First-principles data

Task: estimate the HSE06 result for NdZnAsO (space group P4/nmm) (remark: doubtful).
Answer: theoretical bandgap 1.55 eV
Experiment gives it a band gap of 1.9 eV (optical).

Task: estimate the r²SCAN+rVV10 result for the Ta-Co compound TaCo5 (space group Cmmm).
Answer: density of states N(E) averaged over approximately E_F ± 0.2 eV 0.623 states/eV per atom, spin polarization ratio near the Fermi energy -62.66 % and highest spin moment of any atom 1.743 Bohr magnetons

Task: estimate the LDA result for BaFeNiP2O8 (space group R3).
Answer: density of states N(E) averaged over approximately E_F ± 0.4 eV 0.489 states/eV per atom, spin polarization ratio near the Fermi energy -99.99 % and highest spin moment of any atom 3.705 Bohr magnetons

Task: estimate the HSE06 result for the (100) face of Ni-Al compound NiAl2 (space group I4/mmm) (4.0 Å thin film).
Answer: density of states N(E) averaged over approximately E_F ± 0.2 eV 0.479 states/eV per atom

Task: estimate the PBEsol result for HfZr5Si3 (space group Amm2).
Answer: cell volume per atom 19.1 Å³ per atom

Task: estimate the PBEsol result for manganese iron nickel germanide (Mn4FeNi3Ge4) (space group Imm2).
Answer: mean Ni–neighbor distance (11 nearest neighbors) 2.547 Å

Q: What does HSE06 give for a Hg dopant on an Ag site (site 2 of 2) in platinum silver oxide (PtAgO2) (space group P2/m) (sublattice concentration 1/6)?
A: The substitutional energy is 1.02 eV.

Q: What does r²SCAN+SOC give for a Zn dopant on a Ga site (5-fold site) in Sr-Pd-Au-Ga compound Sr2Pd4AuGa3 (space group P-4m2) (with 16.7% zinc)?
A: The density of states N(E) averaged over approximately E_F ± 0.4 eV is 0.424 states/eV per atom.

Task: estimate the PBEsol result for the Sc-Ru-Al compound Sc5RuAl4 (space group P4/mmm).
Answer: theoretical bandgap 0.00 eV

Q: What does HSE12s give for the ordered Ba0.75Sr0.25(001) surface (space group Cmcm) (6.8 Å thin film)?
A: The theoretical bandgap is 0.00 eV.

Task: estimate the r²SCAN+D3(BJ) result for a Cl dopant on a Br site (site 2 of 4) in aluminum bromide (AlBr4) (space group P-1) (with 2.5% chlorine).
Answer: a-axis lattice constant 6.750 Å, b lattice parameter 7.116 Å, c-axis length 7.370 Å, average nearest-neighbor distance at the doped site 2.102 Å and relative change in mean atomic volume -0.412 %

Q: What does r2SCAN give for Sr substituting for K (site 2 of 2) in K2PbHgCl6 (space group R3) (1 in 6)?
A: The a-axis lattice constant is 7.553 Å, the c-axis length is 19.29 Å, the mean distance between the dopant and its 6 nearest neighbours is 2.916 Å and the relative change in mean atomic volume is 3.222 %.

Q: What does PBEsol give for the (10-10) surface of In2AlPAs2 (space group P-3m1) (13.4 Å film)?
A: The E_vac − E_F is 4.51 eV.

Q: What does HSE06 give for a Sc dopant on a Cd site in alpha-CdP2 (sublattice concentration 1/16)?
A: The theoretical largest E_g near the Fermi energy is 1.112 eV, the theoretical highest occupied to lowest unoccupied eigenvalue gap is 0.779 eV, the net spin magnetisation per cell is 1 Bohr magnetons and the highest spin moment of any atom is 0.449 Bohr magnetons.
When undoped CdP2 (phase not stated) is measured, the band gap is 1.93 eV (approximate).

Q: What does PBEsol give for Cs2PtIClBr2 (space group Pm) (remark: doubtful)?
A: The hole effective mass (harmonic mean over directions) is 2.566 m0.

Q: What does r2SCAN give for CsCo3O6 (space group C2/m)?
A: The a-axis lattice constant is 4.836 Å, the b lattice parameter is 8.374 Å, the c-axis length is 7.220 Å, the mass per unit volume is 4.726 g/cm³, the average distance from each atom to its closest neighbor is 1.986 Å and the conventional-cell β is 102.8 deg.

Q: What does PBEsol give for a Fe dopant on a Si site in hafnium platinum silicide (HfPtSi) (space group Pnma) (sublattice concentration 1/8) (remark: doubtful)?
A: The substitutional energy is 2.40 eV.

Task: estimate the rMS-RPBEl result for the (010) face of titanium gallium silicide (Ti2GaSi3) (space group Amm2) (5.3 Å thin film) (remark: doubtful: it includes the strain energy of another functional's geometry).
Answer: E_surf 2.14 J m-2

Q: What does WC give for a Sn dopant on an Al site in Ru-Ni-Ga-Al compound RuNiGaAl (space group Pmmm) (with 12.5% tin)?
A: The density of states N(E) averaged over approximately E_F ± 0.4 eV is 0.378 states/eV per atom.

Q: What does PBEsol give for the (110) face of Sc-Zn-Al compound Sc3Zn4Al2 (space group C2/m) (7.7 Å thin film)?
A: The E_vac − E_F is 4.12 eV.

Task: estimate the PET-OMat-S (machine-learned potential) result for a Bi dopant on a Ge site (4-fold site) in strontium magnesium rhodium germanide (Sr2MgRh4Ge3) (space group C222) (sublattice concentration 1/9).
Answer: substitutional energy 0.49 eV

Q: What does PBEsol give for the (110) face of Sc-Ru-Pt compound Sc3RuPt2 (space group P4/mmm) (4.6 Å thin film) (remark: doubtful)?
A: The density of states N(E) averaged over approximately E_F ± 0.2 eV is 0.681 states/eV per atom.

Q: What does vdW-DF-cx give for the ordered Ta1.5Nb0.5Mo(110) surface (space group P4/mmm) (4.5 Å thin film)?
A: The density of states N(E) averaged over approximately E_F ± 0.2 eV is 1.291 states/eV per atom.

Task: estimate the r²SCAN+SOC result for the (001) surface of MgPd2 (space group Pnma) (12.2 Å film).
Answer: E_surf 1.51 J m-2

Q: What does r2SCAN give for a neutral O vacancy defect (site 2 of 4) in monazite EuPO4 (supercell size: 24 atoms, reference: pure elements)?
A: The formation energy E_f is 4.03 eV.

Q: What does optPBE-vdW give for Cu2NiGeS4 (space group Fmm2)?
A: The density of states N(E) averaged over approximately E_F ± 0.4 eV is 0.643 states/eV per atom and the spin polarization ratio near the Fermi energy is -11.64 %.

Task: estimate the LDA result for CuAuSn (space group I4/mmm).
Answer: density of states N(E) averaged over approximately E_F ± 0.2 eV 0.285 states/eV per atom

Q: What does LDA give for an Ir dopant on a Pt site (10-fold site) in molybdenum platinum silicide (MoPt2Si3) (space group Pmc21) (sublattice concentration 1/8)?
A: The density of states N(E) averaged over approximately E_F ± 0.4 eV is 0.203 states/eV per atom.

Task: estimate the HSE06 result for the ordered Zr0.5Ti0.5O2(110) surface (space group I41md) (4.7 Å thin film).
Answer: E_vac − E_CBM 3.33 eV

Task: estimate the r2SCAN result for Ga substituting for Ge in Hf3GeO8 (space group I-42m) (1 in 4).
Answer: a-axis lattice constant 4.995 Å, c-axis length 10.42 Å, mean distance between the dopant and its 4 nearest neighbours 1.855 Å and relative change in mean atomic volume 0.252 %

Task: estimate the PET-OMat-S (machine-learned potential) result for a neutral Pd-on-In antisite defect in Cr-Pd-In compound CrPd6In (space group P4/mmm) (supercell size: 32 atoms, reference: pure elements).
Answer: formation energy E_f 1.66 eV

Task: estimate the r2SCAN result for ordered Ca2Sn0.5Ge0.5Te3 (space group C2/m).
Answer: E_f -1.29 eV atom⁻¹